DFT results

BP in F4̄3m, #216, Bi replacing P at the coherent twin interface with (111) twin plane, rotation twin boundary, defect charge 0, with respect to the same defect in the bulk by HSE06 on r2SCAN geometries (VASP) (remark: not checked against measurements) → E_site at d = 1.0 Å from the fault center (cation-face side, hexagonal layer) -0.163 eV, segregation energy E_seg (negative if favorable) in locally cubic stacking, 1.6 Å from the fault center on the anion-face side -0.029 eV
wurtzite AlN with Sc on 25% of the cation sites, with the dopants confined to every second basal plane, stress-free, Al36Sc12N48 cell, uniform polarization reversal through the layered hexagonal structure by r2SCAN+rVV10 (remark: not checked against measurements) → energy barrier to polarisation reversal, ΔE_b 135.3 meV per formula unit, reaction energy of polarization switching, E_final − E_initial, without dopant rearrangement 0.0 meV per formula unit
hydrogenated amorphous silicon carbide (a-SiC:H, 42 at.% H, Si₄₀C₄₄H₆₀ cell), reaction Si-CH3 + HF → Si-F + CH4 of one molecule with one Si-CH3 bond, for cleavage of one typical Si–C bond of length 1.88 Å, Si center bound to 4 C, departing C bound to 3 H and 1 Si, angles at C of 106°, 108° and 120° to the bond by rev-vdW-DF2 on r2SCAN+rVV10 geometries (remark: not checked against measurements; the glass is a bond-switching model) → reactant complex energy with respect to the isolated molecule and the empty glass -0.27 eV
substrate-free HfO₂ film with a thickness of 5 cation layers, cut parallel to the (111) plane of the polar Pca21 crystal, polar axis [001], F-substituted surfaces, 1 O per 45 Å² on each face exchanged for 2 F apiece by PBEsol on r2SCAN+rVV10 geometries (remark: not checked against measurements) → relative energy of the parent bulk polymorph, referenced to bulk monoclinic P21/c 60.0 meV per cation, vacuum level on the side the polarization points toward minus that on the opposite side -2.14 eV
gaseous Ru(C6H6), name: (benzene)ruthenium by ωB97M-V//ωB97X-D3(BJ) → ruthenium 4d content of the orbital vacated by vertical electron removal 71 %, carbon 2p content of the orbital vacated by vertical electron removal 26 %, rms radius of the orbital vacated by ionization without geometry relaxation 1.6 angstrom
reaction CdS(g) → Cd(g) + S(g) by PBE0-D3(BJ)//ωB97X-D3(BJ) (remark: not checked against measurements) → bond dissociation energy at 0 K 1.07 eV
amorphous Hf2Si2O5N2, reaction Hf-O + H2O → Hf-OH + H-O of one molecule with one Hf-O bond, mean over 3 typical bonds by r2SCAN on r2SCAN+rVV10 geometries (remark: the same calculation in r2SCAN+rVV10 missed its lab check on reaction energies; a learned potential made the glass; the search is unsure in glasses with a metal; many such bonds gave no path; at some sites the attacked bond doesn't fully break) → energy change on reaction, starting from the free gas and the gas-free glass (negative when favoured) 0.61 eV
gas-phase reaction FeCpEt(CO)2 → FeCpEt(CO) + CO by a collision-limit estimate on CCSD(T)//PBE0-D3(BJ) (remark: not checked against measurements; a ground state's spin is unsure; a large T1 diagnostic) → upper limit of log10 k∞ (k∞ in s⁻¹) at 200 °C 4.0, upper limit of log10 k∞ (k∞ in s⁻¹) at 300 °C 6.4, upper limit of log10 k∞ (k∞ in s⁻¹) at 400 °C 8.0
shorted capacitor of polar (Pca21) Hf0.5Zr0.5O2 (001) on W(110) and under Mo(110), 8 cation planes thick, ordered alloy, bcc W and bcc Mo strained to fit the film, abrupt single-domain model, polarization counted from cubic fluorite by PBEsol on r2SCAN+rVV10 geometries (remark: not checked against measurements; sensitive to the k-mesh) → difference in average electron barrier height of the two interfaces (polarization up minus down) -0.25 eV
loss of O⁺ from gas-phase SiOI⁺ leaving neutral SiI by ωB97M-V//ωB97X-D3(BJ) (remark: not checked against measurements) → 0 K dissociation energy 10.69 eV
glassy InGaZnO₄, 14 non-hydroxyl O atoms (those within 4 Å of the defect) at interstitial H (charge +1; as a hydroxyl; nearest metals Ga at 2.4 Å, Ga at 2.6 Å, In at 2.7 Å, In at 2.8 Å and In at 2.8 Å) by DFT (r2SCAN) (remark: not checked against measurements; a learned potential made the glass; without the cell's charged background, about 0.2 eV higher per unit of positive charge) → mean initial-state chemical shift in O 1s binding energy with respect to the same sites in the defect-free host 0.17 eV
W (110), bare, bis(cyclopentadienyl)dimethylhafnium adsorbed on a full inhibitor layer of ethanol (bound by EtOH → C2H5O* + ½ H2; 6.7 per nm²), less one molecule per cell,, surface cell area 1.48 nm², p = 10 Pa by transition-state theory on rev-vdW-DF2//r2SCAN+rVV10 (remark: not checked against measurements; the reference layer relaxed to a lower form; with estimated vibrations) → log₁₀ of the equilibrium fractional surface coverage of the undissociated molecule at 250 °C, reactions excluded -9.4
aniline adsorbed on a free monolayer of h-BN, coverage 0.74 per nm², intact by HSE06-D3//r2SCAN+rVV10 (remark: not checked against measurements) → electronic adsorption energy ΔE_ads, exothermic negative -0.59 eV
TaSi₂ in P6₂22, #180, Cu_Ta center by optB86b-vdW on r2SCAN geometries (remark: not checked against measurements) → Cu impurity formation energy, referenced to bulk Cu and bulk Ta 3.06 eV
interstitial H near the a-Al₂O₃/a-InGaZnO₄ interface, 5.2 Å from interface 2 in a-Al₂O₃, bonded to 1 O for q = +1 and to 1 Al for q = -1 by hybrid DFT (HSE06) (remark: one site in one model; one charge is only metastable; this method missed its lab check; includes rebonding) → vertical trap level E_T − E_V(a-InGaZnO₄) for charge 0 → +1 0.18 eV, energy gained by relaxing the defect in charge state +1 from the geometry of charge state 0 5.38 eV, ΔQ (+1/0) 12.4 amu^½ Å
Ni2VGa in Fm-3m by DFT (r2SCAN) (remark: the lattice has imaginary phonons at 295 K in one or more functionals) → unit cell dimension a 5.741 angstrom [observed: a = 5.806 Å (diffraction)]
surface reaction SiF* + H* → HF* + Si* on the Si-terminated tetragonal WSi₂(112) surface by rev-vdW-DF2 → transition-state F–Si bond length for the bond being broken 2.11 angstrom, forming F-H bond distance at the TS 1.11 angstrom, imaginary frequency of the transition state (magnitude, rigid slab) 514 cm^-1, net adsorbate charge at the transition state from Bader analysis 0.08 e, ZPVE correction to the forward barrier height -0.09 eV
CHCHC on O-precovered Rh(111) (7.9 O/nm²), surface cell area 1.01 nm² by optB88-vdW//rev-vdW-DF2 (remark: the same calculation in rev-vdW-DF2 missed its lab check on clean surfaces; the layer rearranges into a higher form than its reference, and a lower one may exist; the search may have missed a lower arrangement of the layer) → energy of formation from CH₄(g) and H₂(g) 4.92 eV, ΔE_ads relative to the clean surface (positive = weaker adsorption) 1.69 eV
a shorted capacitor of tetragonal (P4mm) BaTiO3 (001) between TiC(001) electrodes, 16 cation planes thick, ending in TiO2 below and BaO above, rock-salt TiC strained to fit the film, abrupt single-domain model, at the top electrode by PBEsol on r2SCAN+rVV10 geometries (remark: the same calculation in r2SCAN+rVV10 missed its lab check; the electrode is strained by up to 8.2%; a band edge may be pinned at the Fermi level; sensitive to the k-mesh; carriers spilled into the film in r2SCAN+rVV10, so barriers and fields reflect a pinned band edge, not the interface; includes any change in the interface's bonding) → electron barrier with polarization pointing away from the electrode minus that with it pointing toward the electrode -0.38 eV
the reaction RuCp2(g) + chd(g) → Ru(s) + C6H6(g) + 2 CpH(g), chd: 1,3-cyclohexadiene by RPBE//rev-vdW-DF2 (remark: this method missed its lab check, putting depositions too far uphill) → electronic energy change of the reaction, ΔE -0.26 eV, Gibbs free energy change at 200 °C for gaseous reactants and products each at 1 bar -1.18 eV, Gibbs free energy change at 300 °C for gaseous reactants and products each at 1 bar -1.35 eV, Gibbs free energy change at 400 °C for gaseous reactants and products each at 1 bar -1.52 eV
Mo (110), bare, reaction SiH2(NEt2)2 → SiH(NEt2)2* + H* (SiH2(NEt2)2 = bis(diethylamino)silane) at a full inhibitor layer of aniline (bound by aniline → C6H6N* + ½ H2; 2.6 per nm²), surface cell area 1.54 nm², p = 10 Pa by transition-state theory on optB88-vdW//r2SCAN+rVV10 (remark: not checked against measurements; a product has no bond to the surface, and might desorb; assumes that the H is carried off; with estimated vibrations) → log10(net TOF / s⁻¹) at 150 °C, without competing reactions -13.8, log10(net TOF / s⁻¹) at 250 °C, without competing reactions -11.8, log10(net TOF / s⁻¹) at 350 °C, without competing reactions -10.4
pair of neutral He and Sb atoms in vacuum, zero of energy at infinitely separated atoms, lowest electronic state obtained by scalar-relativistic PBE0 (remark: not checked against measurements) → energy relative to the separated atoms at R = 0.35 Å 615.1 eV, energy relative to the separated atoms at R = 0.4 Å 436.9 eV, energy relative to the separated atoms at R = 0.45 Å 319.9 eV, energy relative to the separated atoms at R = 0.5 Å 240.9 eV, energy relative to the separated atoms at R = 0.6 Å 145.5 eV, energy relative to the separated atoms at R = 0.7 Å 91.54 eV
gas-phase ion-pair dissociation e⁻ + MnCl(CO)₂ → Mn(CO)₂⁺ + Cl⁻ + e⁻ by B2GP-PLYP-D3(BJ)//ωB97X-D3(BJ) (remark: not checked against measurements; spin-contaminated) → 0 K thermochemical threshold energy 6.86 eV
the aqueous cleavage of the Ga-As bond of GaCl2(H2O)-AsH2 (a cluster model of GaAs) by HBr, 3 further explicit waters, etchant at 1 mol/L, its parts already together, a path on which the metal first binds the new group by ωB97M-V/C-PCM//B3LYP-D4 (remark: this method missed its lab check; the change with temperature is unreliable; the metal has fewer neighbors than in many solids, so may react far more easily than its film; the metal may hold too few waters; ωB97M-V's barriers on metals are below measured ones) → log10 of the reaction rate per bond in 1/s from the Eyring equation at 80 °C with the preassociated etchant complex at 1 M 3.1